First-principles data

Calculations on T-La2CuO4 [I4/mmm] with MACE-MPA-0 (machine-learned potential) yield a volume of 13.7 Å³/atom. Experimentally, La2CuO4 (Cmce) has a volume of 13.63 Å³/atom (diffraction). With CHGNet 0.3.0 (machine-learned potential), we obtain for ScPb2TaO6 [Pmm2] (-2% biaxial strain parallel to (001)) a volume of 13.9 Å³/atom. With PBEsol, we obtain for HfZr2NbO8 [R-3m] (P = 5 GPa) a volume of 10.4 Å³/atom. Calculations on Sn2GeSi7 [Cm] (+1% biaxial strain parallel to (010)) with PET-OMat-S (machine-learned potential) yield a volume of 23.7 Å³/atom. With PBEsol, we obtain for L12 Pt3Fe (remark: not the ground state) a volume of 14.3 Å³/atom. Measurements on Pt3Fe (Pm-3m) find a volume of 14.42 Å³/atom (diffraction). Calculations on CoCuAl2 [R3m] with EAM (force field) (remark: doubtful: it relaxed to a cell whose proportions differ from the given one's by over 8%) yield a volume of 14.0 Å³/atom. With PBE, we obtain for delafossite AgTaN2 (-1% biaxial strain parallel to (0001)) a volume of 13.5 Å³/atom. Calculations on Li2Mn2Nb2O9 [C2/c] with PBE+U yield a volume of 11.1 Å³/atom. Calculations on Sr2ZrPbO6 [P4/mmm] with LDA yield a volume of 14.2 Å³/atom. With r2SCAN, we obtain for orthorhombic Cu2GeSe3 [Imm2] (-1% biaxial strain in the (001) plane) a volume of 21.4 Å³/atom. In experiments on unstrained Cu2GeSe3 (Cc), the volume is 21.48 Å³/atom (293 K, diffraction). Calculations on Hg3ZnTe4 [P-4m2] with PET-OMAD-S (machine-learned potential) yield a volume of 32.9 Å³/atom. Calculations on hexagonal diamond Sn [P63/mmc] with PET-OMat-S (machine-learned potential) yield a volume of 36.8 Å³/atom. Measurements on Sn (I41/amd) find a volume of 27.05 Å³/atom (diffraction). With Stillinger-Weber (force field), we obtain for HgZn4S3Se2 [Cm] (-2% biaxial strain parallel to (0001)) a volume of 21.5 Å³/atom. Calculations on melilite-type Sr2MgGe2O7 (-0.5% strain applied along the [001] axis) with PET-MAD-S 1.6 (machine-learned potential) yield a volume of 14.8 Å³/atom. With r2SCAN, we obtain for NaLiTa2Se6 [Cmmm] a volume of 23.4 Å³/atom. With PBEsol, we obtain for RuNi2Si6 [P-3m1] (+0.8% biaxial strain parallel to (0001)) a volume of 13.7 Å³/atom. Calculations on W3Ge2Si4 [Cm] (at 2 GPa) with PBEsol yield a volume of 13.8 Å³/atom. With rigid-ion Morse (force field), we obtain for GeSi3O8 [C2] a volume of 14.5 Å³/atom. With r2SCAN, we obtain for Hf3C2N [C2/m] (+1.5% biaxial strain parallel to (010)) a volume of 12.4 Å³/atom. Calculations on MgZnF4 [P-421m] with PBE yield a volume of 11.8 Å³/atom. With MACE-MPA-0 (machine-learned potential), we obtain for TaSi2CGe2 [P3m1] (-1.5% biaxial strain in the (0001) plane) a volume of 17.4 Å³/atom. With SCAN, we obtain for wurtzite ZnS [P63mc] a volume of 19.3 Å³/atom. Measurements on ZnS (P63mc) find a volume of 19.81 Å³/atom (diffraction). Calculations on InGaAlSb3 [P3m1] (-3.6% biaxial strain parallel to (0001)) with AM05 yield a volume of 29.4 Å³/atom. Calculations on In2GaAlN4 [Cm] with PBE yield a volume of 13.5 Å³/atom.